Formula, Symmetry, System, observed, Method, Remark, Result
moissanite-6H (SiC), -, -, "volume 10.36 Å³/atom (6-layer polytype, diffraction)", MEAM (force field), -, volume 10.4 Å³ per atom
AgLi5AlSn, R3m, -, -, PET-OMat-S (machine-learned potential), -, elastic modulus C44 19.68 GPa
AuCu3-type Tl3Y, -, -, -, LDA, -, ⟨v_F⟩ 7.474 10⁵ m/s; Hill shear modulus 22.03 GPa; aggregate Young's modulus Y (VRH) 59.35 GPa; elastic modulus C11 87.20 GPa; elastic modulus C12 53.29 GPa; elastic modulus C44 26.25 GPa
gold indium telluride (AuInTe2), -, 2D sheet, -, PBE, -, softest optical mode frequency at q = 0 (negative if unstable) 22.67 1/cm
Ga2PAs, Pmn2_1, -, -, PBEsol, doubtful, mean high-frequency relative permittivity 12.07; isotropically averaged refractive index n(λ → ∞) 3.474
copper indium gallium oxide (Cu2InGaO4), P-6m2, -, -, PBE, -, softest optical mode frequency at q = 0 (negative if unstable) 27.17 1/cm
In2PN, P-4m2, -, -, PBEsol+D3(BJ)-ATM, -, volume 19.6 Å³ per atom
magnesium cadmium zinc oxide (MgCd3Zn4O8), P3m1, +0.5% axial strain in the [0001] direction, -, PBE, -, volume 14.0 Å³ per atom